First-principles data

1. CuCrSiO4 (Pnma): PBE+U lattice constant a 10.49 Å, lattice constant b 5.864 Å, lattice constant c 4.917 Å
2. ScHf2Nb (Pmm2, #25): PBE lattice constant a 3.118 Å, lattice constant b 4.988 Å, lattice constant c 5.544 Å, density 9.530 g/cm³, mean distance to the nearest neighbour 3.050 Å, shortest distance from Hf to its first shell of neighbours 3.015 Å
3. Cs2Ni3P2I2 (Fmm2, #42), ε_biax = +0.5% in the (100) plane: PBEsol lattice constant a 6.280 Å, lattice constant b 15.01 Å, lattice constant c 10.93 Å, density 4.884 g/cm³, mean distance to the nearest neighbour 2.593 Å, shortest distance from Cs to its first shell of neighbours 3.622 Å
4. Sn2Ge2SSe3 (Pm, #6), under an applied pressure of 3 GPa: rev-vdW-DF2 lattice constant a 4.300 Å, lattice constant b 3.933 Å, lattice constant c 10.88 Å, density 5.883 g/cm³, mean distance to the nearest neighbour 2.625 Å, shortest distance from Se to its first shell of neighbours 2.578 Å
5. Pb2HfZrO6 (P4/mmm), at 4 GPa: PBEsol lattice constant a 4.095 Å, lattice constant c 8.192 Å, density 9.430 g/cm³, mean distance to the nearest neighbour 2.212 Å, shortest distance from Zr to its first shell of neighbours 2.047 Å, longest distance from Zr to its first shell of neighbours 2.061 Å
6. InAlAsSb (R3m): PBE lattice constant a 4.395 Å, lattice constant c 21.41 Å, density 4.708 g/cm³, mean distance to the nearest neighbour 2.585 Å, shortest distance from Al to its first shell of neighbours 2.479 Å, longest distance from Al to its first shell of neighbours 2.692 Å
7. Rb2Mn2FeO4 (C2/c, #15): PBE+U lattice constant a 15.36 Å, lattice constant b 6.840 Å, lattice constant c 5.971 Å, β of the conventional cell 102.5 °
8. SrPbP (P-6m2, #187), under an applied pressure of 6 GPa: PBE lattice constant a 4.749 Å, lattice constant c 4.031 Å, density 6.872 g/cm³, mean distance to the nearest neighbour 2.962 Å, shortest distance from P to its first shell of neighbours 2.742 Å, longest distance from P to its first shell of neighbours 2.742 Å
9. theta-Al2O3 (C2/m), +1% uniaxial strain along [001]: PBEsol lattice constant a 11.74 Å, lattice constant b 2.921 Å, lattice constant c 5.693 Å, density 3.579 g/cm³, mean distance to the nearest neighbour 1.794 Å, shortest distance from O to its first shell of neighbours 1.763 Å [experiment: Al2O3 (C2/m): a = 11.86, c = 5.63 Å (powder, X-ray diffraction, on the paper's own axes); unstrained Al2O3 (θ, monoclinic, C2/m): density 3.56 g/cm³]
10. CoNi3Si4 (Pm, #6): PBE lattice constant a 5.226 Å, lattice constant b 3.233 Å, lattice constant c 5.728 Å, density 5.960 g/cm³, mean distance to the nearest neighbour 2.280 Å, β of the conventional cell 90.17 °
11. HfZrN2 (C2, #5): r2SCAN lattice constant a 5.569 Å, lattice constant b 9.671 Å, lattice constant c 5.569 Å, density 10.49 g/cm³, mean distance to the nearest neighbour 2.244 Å, β of the conventional cell 109.5 °
12. InGaN2 (R3m), -0.5% uniaxial strain along [0001]: PBEsol lattice constant a 3.354 Å, lattice constant c 16.46 Å, density 6.600 g/cm³, mean distance to the nearest neighbour 1.990 Å, shortest distance from In to its first shell of neighbours 2.104 Å, longest distance from In to its first shell of neighbours 2.162 Å